Calculated properties

* spinel Rh2MnO4, +6.75% shear deformation between [001] and [110]: GGA-PBE mean distance to the nearest neighbour 2.050 Å, shortest distance from O to its first shell of neighbours 2.033 Å, longest distance from O to its first shell of neighbours 2.080 Å
* InSc6N7 in R-3m: GGA-PBEsol lattice constant a 3.188 Å, lattice constant c 54.35 Å, density 5.026 g/cm³, mean distance to the nearest neighbour 2.242 Å, shortest distance from N to its first shell of neighbours 2.220 Å, longest distance from N to its first shell of neighbours 2.298 Å
* ZrPbCa2O6 in Fm-3m: HSE calculated smallest direct gap 4.549 eV
* HfNb3O8 in Immm: MACE-MPA-0 (machine-learned potential) (remark: without LO-TO splitting) highest zone-center phonon frequency 567 cm⁻¹
* Ti3WTe8 in Imm2: rev-vdW-DF2 density 6.990 g/cm³, mean distance to the nearest neighbour 2.766 Å, lattice constant a 3.665 Å, lattice constant b 27.35 Å, lattice constant c 6.390 Å, mean distance from the Ti site to its 6 nearest neighbours 2.781 Å
* AlRbH4 in I-4m2: GGA-PBE formation energy -0.16 eV per atom
* SrAl6HfO12 in C2, +1.5% biaxial strain in the (001) plane: GGA-PBE energy relative to the unstrained cell 1.499 meV/atom, mean in-plane stress, positive in tension 1.544 GPa
* GaPb2SbO6 in P4/mmm: GGA-PBE volume 13.0 Å³ per atom
* In4Se3S, two-dimensional crystal, biaxial in-plane strain ε = +2.4%: PW91 (remark: doubtful) electron affinity 4.76 eV
* MgLi6F8 in Fm-3m, (110) in-plane biaxial strain of +2%: PBEsol+D3(BJ) mean electron effective mass 0.73 electron masses
* Sn8CuAu in C222, (001) in-plane biaxial strain of -0.5%: SevenNet-l3i5 (machine-learned potential) energy relative to the unstrained cell 0.235 meV/atom, mean in-plane stress, positive in tension -0.299 GPa
* CoPtRuTa in Pmmm, pressurized to 7.5 GPa: GGA-PBE lattice constant a 3.773 Å, lattice constant b 3.734 Å, lattice constant c 3.932 Å, density 16.07 g/cm³, mean distance to the nearest neighbour 2.654 Å, mean distance from the Pt site to its 12 nearest neighbours 2.697 Å
* Zr3NbO8 in R-3m, pressurized to 5 GPa: GGA-PBEsol lattice constant a 3.543 Å, lattice constant c 34.63 Å, density 6.543 g/cm³, mean distance to the nearest neighbour 2.154 Å, shortest distance from Zr to its first shell of neighbours 2.174 Å, longest distance from Zr to its first shell of neighbours 2.200 Å
* ZrSrSb2 in R-3m: GGA-PBEsol density 6.049 g/cm³, mean distance to the nearest neighbour 3.004 Å, lattice constant a 4.212 Å, lattice constant c 22.63 Å, mean distance from the Sb site to its 6 nearest neighbours 3.085 Å
* Al4Te2SeS, sheet: GGA-PBE formation energy -0.54 eV per atom
* HfSiO4 in Fmmm: PBE0@PBE calculated band gap 6.65 eV [experimental value: HfSiO4 (amorphous): band gap 6.0 eV]
* Pb4SSeTe2 in Pm: rev-vdW-DF2 formation energy -0.47 eV per atom
* NbHf3C4 in R-3m: rSCAN (remark: doubtful: it includes the strain energy of another functional's geometry) formation energy -1.06 eV per atom
* Cd6Se5Te in R3, +1% uniaxial strain parallel to [0001]: GGA-PBEsol lattice constant a 7.514 Å, lattice constant c 21.56 Å, density 5.656 g/cm³, mean distance to the nearest neighbour 2.654 Å, shortest distance from Te to its first shell of neighbours 2.785 Å, longest distance from Te to its first shell of neighbours 2.791 Å
* GaLiGe in P6_3mc, (0001) plane strained biaxially by +2%, remaining dimensions unchanged: AM05 density of states within about 0.2 eV of the Fermi level 0.099 states/eV per atom, energy relative to the unstrained cell 7.176 meV/atom, mean in-plane stress, positive in tension 2.896 GPa
* Ag2Se in Pn-3m: DFT-LDA volume 28.0 Å³ per atom [experimental value: Ag2Se (P212121): volume 19.80 Å³/atom (diffraction)]
* NiPtFeMn in Pmmm, (001) plane strained biaxially by +1.5%, remaining dimensions unchanged: GGA-PBE mean distance to the nearest neighbour 2.653 Å, shortest distance from Ni to its first shell of neighbours 2.653 Å, longest distance from Ni to its first shell of neighbours 2.696 Å
* Co4Rh in R-3m, +1.5% uniaxial strain parallel to [0001]: SCAN net magnetic moment 1.62 μB per atom
* NbSTe, two-dimensional crystal, at the lattice parameters of PtSTe: GGA-PBEsol (remark: doubtful) density of states within about 0.2 eV of the Fermi level 1.191 states/eV per atom